## rhombohedral HfN₅Ti₂V₂ (space group R3̄m), +0.8% uniaxial strain along [0001]
DFT-LDA results
calculated band gap E_g: 0.00 eV

## Si2GeO6 (space group C2), -1.5% uniaxial strain along [100]
PBE0@PBE results
calculated band gap E_g: 7.30 eV

## orthorhombic CGe₃Si₂ (space group Imm2), at 5 GPa
revTPSS results
calculated band gap E_g: 0.00 eV

## monoclinic IrPd₂Rh (space group C2/m), -3% uniaxial strain along [001]
DFT-LDA results
calculated band gap E_g: 0.00 eV

## rhombohedral Al₂BLaO₆ (space group R32)
HSE06@PBE results
calculated band gap E_g: 4.66 eV

## cubic Mo (space group Fm3̄m)
PBE+rVV10L results
calculated band gap E_g: 0.00 eV
experimental value: Mo (Im-3m): band gap = 0 eV (a metal, no gap)

## CrF2 (space group P21/c), +1.2% biaxial strain in the (100) plane
r2SCAN+rVV10 results
calculated band gap E_g: 1.33 eV

## cubic CaO₆SrTi₂ (space group Fm3̄m)
HSE03 results
calculated band gap E_g: 3.06 eV

## Cs2InAlCl6 (space group Fm-3m), on the lattice of Cs2InAlBr6
HSE06@PBE results
calculated band gap E_g: 4.13 eV

## hexagonal ReS₄W (space group P6̄m2), at 4 GPa
DFT-LDA results
calculated band gap E_g: 0.00 eV

## tetragonal AgC₂ZnZr (space group I4̄m2), -2.4% biaxial strain in the (001) plane, other dimensions held
revPBE results
calculated band gap E_g: 0.00 eV

## BaTiO3 (space group Amm2)
HSEsol results
calculated band gap E_g: 3.51 eV
experimental value: BaTiO3 (perovskite, P4mm): band gap = 3.3 eV (approximate)

## tetragonal CsF₂Rb (space group P4/mmm)
HSE06@PBE results
calculated band gap E_g: 7.23 eV

## monoclinic FeRuS₄ (space group P2/m)
hybrid DFT (HSE06) results
calculated band gap E_g: 1.87 eV

## trigonal As₂NiO₆ (space group P3̄1m)
hybrid DFT (HSE06) results
calculated band gap E_g: 4.14 eV

## monoclinic Co₂CuInO₄ (space group C2/m), +2% biaxial strain in the (001) plane, other dimensions held
DFT (PBEsol) results
calculated band gap E_g: 0.00 eV

## Ta3NbO10 (space group Pmm2)
DFT (PBEsol) results
calculated band gap E_g: 1.58 eV

## FeI₂, freestanding sheet, -1.2% biaxial strain in its plane
HSE03 results
calculated band gap E_g: 0.00 eV

## tetragonal Ag₂BrCl (space group P4/mmm)
HSE06+D3(BJ) results
calculated band gap E_g: 1.38 eV

## NaGe3P3 (space group Pmc21)
HSE03 results
calculated band gap E_g: 1.58 eV
experimental value: optical gap = 2.06 eV (at an unstated temperature, by diffuse reflectance)

## orthorhombic CSiSnTa (space group Pmm2), at 10 GPa
LAK results
calculated band gap E_g: 0.00 eV

## B2 ScAg (space group Pm-3m)
DFT (r2SCAN) results
calculated band gap E_g: 0.00 eV

## monoclinic GeN₈Si₃Sn₂ (space group Pm), +2.4% uniaxial strain along [001], other dimensions held
HSE06@PBE results
calculated band gap E_g: 3.14 eV

## CaI2, sheet
DFT (PBE) results
calculated band gap E_g: 3.92 eV